Calculated properties

Q: What does HSE06 give for cadmium monoxide (CdO) (I4/m)?
A: The volume is 19.3 Å³/atom.
When CdO (Fm-3m) is measured, the volume is 12.95 Å³/atom (diffraction).

Task: estimate the Stillinger-Weber (force field) result for Zn4Hg4SeSTe6 (Cm).
Answer: volume 29.1 Å³/atom

Q: What does vdW-DF2 give for arsenic (As) (P2₁/c)?
A: The volume is 28.1 Å³/atom.
In the lab, As (R-3m) shows a volume of 21.53 Å³/atom (diffraction).

Q: What does MACE-MPA-0 (machine-learned potential) give for Fe₂Co₂PtNi (P3̄m1)?
A: The volume is 12.3 Å³/atom.

Q: What does N12 give for RuIr₃Pt₂Ni₂Si₈ (Cm)?
A: The volume is 13.0 Å³/atom.

Q: What does PET-OMat-S (machine-learned potential) give for Co₃BSn (Pm3̄m)?
A: The volume is 11.6 Å³/atom.

Q: What does r2SCAN+rVV10 give for Hf₂CoGe₂ (P4/mbm)?
A: The volume is 16.1 Å³/atom.

Q: What does PBEsol give for In2CrAlO6 (R3)?
A: The volume is 10.5 Å³/atom.

Q: What does r²SCAN give for CdGaSbTe (R3m)?
A: The volume is 31.9 Å³/atom.

Task: estimate the r²SCAN result for Zr₃Pd₄As₄ (I4̄2m).
Answer: volume 20.3 Å³/atom

Task: estimate the PBEsol result for Pb₂CdS₃ (Immm).
Answer: volume 23.7 Å³/atom

Q: What does r²SCAN give for Sr₂Sc₂Ag₂Te₃Se₃ (Amm2)?
A: The volume is 26.9 Å³/atom.

Task: estimate the r²SCAN result for TiPt₄ (Imma).
Answer: volume 15.4 Å³/atom

Q: What does LDA give for Sn₂HgBi₂ (P1̄)?
A: The volume is 27.6 Å³/atom.

Task: estimate the MACE-MPA-0 (machine-learned potential) result for BaCu2InSe2S2 (Fmm2).
Answer: volume 24.8 Å³/atom

Q: What does PBEsol give for Ni2Fe2Co3 (Cm)?
A: The volume is 10.6 Å³/atom.

Q: What does PET-OMat-S (machine-learned potential) give for MnIr₃ (P6₃/mmc) (remark: not the ground state)?
A: The volume is 13.8 Å³/atom.

Q: What does PET-OMat-S (machine-learned potential) give for Co₃Ni₂Al₅ (P4/mmm)?
A: The volume is 11.8 Å³/atom.

Q: What does HSE06 give for HfTiV10 (C2/m)?
A: The volume is 14.2 Å³/atom.

Q: What does r²SCAN give for Sr₂AgZn (Pm)?
A: The volume is 31.6 Å³/atom.

Q: What does MACE-MPA-0 (machine-learned potential) give for PdCu₈ (I4/mmm)?
A: The volume is 12.5 Å³/atom.

Q: What does r2SCAN+D3(BJ) give for Bi₃SbP₄S₄ (P1)?
A: The volume is 26.5 Å³/atom.

Q: What does MACE-MPA-0 (machine-learned potential) give for Mg₂Cu₃Si (P6₃/mmc)?
A: The volume is 14.5 Å³/atom.

Q: What does PBEsol give for Ni₅AgAu₂In₁₆ (I222)?
A: The volume is 19.3 Å³/atom.

Task: estimate the PBEsol result for ZrMnZn₃Cu (R3m).
Answer: volume 14.1 Å³/atom

Task: estimate the r²SCAN result for Cd₂Zn₄STe₄Se (Cm).
Answer: volume 28.0 Å³/atom

Q: What does PBEsol give for B4 zinc monoxide?
A: The volume is 11.8 Å³/atom.
As measured, it has a volume of 11.90 Å³/atom (293 K, diffraction).

Task: estimate the r2SCAN+D3(BJ) result for TiSn₂TaSe₃S₅ (Pm).
Answer: volume 22.9 Å³/atom

Task: estimate the PBEsol result for PdMnNi3 (Imm2).
Answer: volume 11.7 Å³/atom

Q: What does r²SCAN give for Ti10SiGe (C2/m)?
A: The volume is 16.3 Å³/atom.

Task: estimate the MACE-MPA-0 (machine-learned potential) result for CaAsP (Pm).
Answer: volume 21.7 Å³/atom

Task: estimate the PET-OMAD-S (machine-learned potential) result for TaNb₂Mo₉ (Immm).
Answer: volume 15.8 Å³/atom